First-principles data

At the optB88-vdW level, Y3ScC2S2 [P3m1] shows a V/N of 18.1 A^3/atom.
At the r2SCAN+D3(BJ) level, γ-indium monoselenide [R3m] (at 3 GPa) (remark: without LO-TO splitting) shows an ω_max(Γ) of 242 1/cm. In experiments on InSe (γ (3R), R3m) at ambient pressure, the highest zone-centre phonon is 225 cm⁻¹ (single crystal, A1 nonpolar mode, Raman scattering).
According to HSE12, rhombohedral bismuth [R-3m] (+1.6% biaxial strain in the (11-20) plane) has a density of states within about 0.2 eV of the Fermi energy of 0.043 states/eV per atom.
At the DFT-HSE06 level, monoclinic SbNO [Cc] shows an avg. NN distance at the Sb site (4 neighbors) of 1.920 angstrom.
According to DFT-r2SCAN, orthorhombic PbZnCdO4 [Imma] has a density of 7.907 g/cm³, a mean nearest-neighbour (NN) spacing of 2.071 angstrom, a lattice constant a of 6.284 angstrom, a lattice constant b of 6.617 angstrom, a unit-cell edge length c of 9.071 angstrom and an avg. NN distance at the Pb site (6 neighbors) of 2.208 angstrom.
At the DFT-PBEsol level, Pb4Se2STe [Pm] (remark: doubtful) shows an electron effective mass m* of 0.47 m0.
According to DFT-r2SCAN, beta-gallium oxide (+3% biaxial strain in the (010) plane) has a lattice constant a of 12.65 angstrom, a lattice constant b of 2.999 angstrom, a unit-cell edge length c of 6.002 angstrom, a density of 5.629 g/cm³, a mean nearest-neighbour (NN) spacing of 1.889 angstrom and a shortest bond length from O to its first coordination sphere of 1.848 angstrom. In the lab, Ga2O3 (C2/m) shows a = 4.982, c = 13.433 Å (298 K, on the paper's own axes). In the lab, unstrained Ga2O3 (beta, C2/m) shows a density of 5.88 g/cm³.
According to DFT-HSE06, orthorhombic AgAlTe2 (silver aluminum telluride) [Pmn21] has a calculated Eg (direct) of 0.771 eV. When AgAlTe2 (chalcopyrite, I-42d) is measured, the band gap is 2.2 eV.
According to r2SCAN+D3(BJ), tetragonal InZn2LiO4 [I-42m] has a static dielectric constant κ of 8.4.
At the DFT (LDA) level, monoclinic GeS (germanium monosulfide) [P21/m] shows a V/N of 18.8 A^3/atom. In experiments on GeS (Pnma), the volume is 20.54 Å³/atom (diffraction).
At the DFT (LDA) level, ZnSnSe3 [R-3] (remark: doubtful: the gap is so narrow that the bands may be inverted) shows a directional harmonic mean hole mass ⟨1/mh*⟩⁻¹ of 0.356 m0.
At the DFT-HSE06 level, tetragonal BaO2 [I4/mmm] (-1.5% uniaxial strain along [110]) (remark: doubtful: two programs disagree under PBEsol) shows a unit-cell edge length c of 6.882 angstrom. In the lab, unstrained BaO2 (I4/mmm) shows a = 3.807, c = 6.83 Å.
According to vdW-DF3-opt1, trigonal NbTiZrN3 [P3m1] has a V/N of 10.6 A^3/atom.
At the DFT-HSE06 level, orthorhombic TiV2O5 [Cmcm] shows a magnetic moment of 0.50 μ_B/atom.
At the DFT-PBEsol level, monoclinic ordered BeHg0.5Zn0.5S2 [Cm] shows a static dielectric constant κ of 10.6.
According to HISS, tetragonal TiHfSi [P4/nmm] (+0.8% uniaxial strain along [110]) (remark: without LO-TO splitting) has an ω_max(Γ) of 376 1/cm.
According to DFT-r2SCAN, tetragonal AlInBaTe4 [P4/nbm] has an electron effective mass m* of 0.26 m0.
According to DFT-PBEsol, Zn4SSe2Te [R3m] has a directional harmonic mean hole mass ⟨1/mh*⟩⁻¹ of 0.227 m0, a Voigt–Reuss–Hill shear modulus of 28.26 GPa, a VRH-averaged elastic modulus E of 73.70 GPa, an elastic modulus C11 of 106.4 GPa and an elastic modulus C12 of 42.47 GPa.
According to DFT-HSE06, Gd4P3Sb [Cmmm] has a density of states within about 0.2 eV of the Fermi energy of 0.060 states/eV per atom, a degree of spin polarisation around EF of 47.18 % and a maximum local spin moment of 7.054 μB.
At the EAM (force field) level, Ti3Cu [Immm] shows a V/N of 16.3 A^3/atom. In experiments on Ti3Cu (P4/mmm), the volume is 15.53 Å³/atom (diffraction).
At the PET-OMAD-S (machine-learned potential) level, Cs2AuH5 [I4mm] shows a ΔEf of -0.21 eV/atom.
At the DFT-r2SCAN level, PtS [P42/mmc] (-1% uniaxial strain along [100]) shows a unit-cell edge length c of 6.134 angstrom, a density of 10.16 g/cm³, a mean nearest-neighbour (NN) spacing of 2.318 angstrom, a shortest bond length from Pt to its first coordination sphere of 2.316 angstrom, a longest Pt–neighbour distance in the first coordination sphere of 2.322 angstrom and a strain averaged over the two transverse directions of 0.214 %. When unstrained PtS (P42/mmc) is measured, the density is 10.04 g/cm³ (300 K). When unstrained PtS (cooperite, P42/mmc) is measured, a = 3.465, c = 6.104 Å.
At the SevenNet-0 (machine-learned potential) level, tetragonal NaAg2AsSe4 [I-4] (on the lattice of Ag2CuAsSe4) shows a minimum optical phonon frequency ω_min at the Γ point (imaginary modes negative) of -43.76 1/cm.
At the DFT-r2SCAN level, tetragonal Bi2O2Te (bismuth oxytelluride) [I4/mmm] (-0.8% biaxial strain in the (110) plane) shows a lattice constant a of 3.982 angstrom, a unit-cell edge length c of 12.69 angstrom, a density of 9.532 g/cm³, a mean nearest-neighbour (NN) spacing of 2.551 angstrom, a shortest bond length from O to its first coordination sphere of 2.337 angstrom and a longest O–neighbour distance in the first coordination sphere of 2.337 angstrom. When unstrained Bi2O2Te (tetragonal layered, I4/mmm) is measured, a = 3.98, c = 12.7 Å.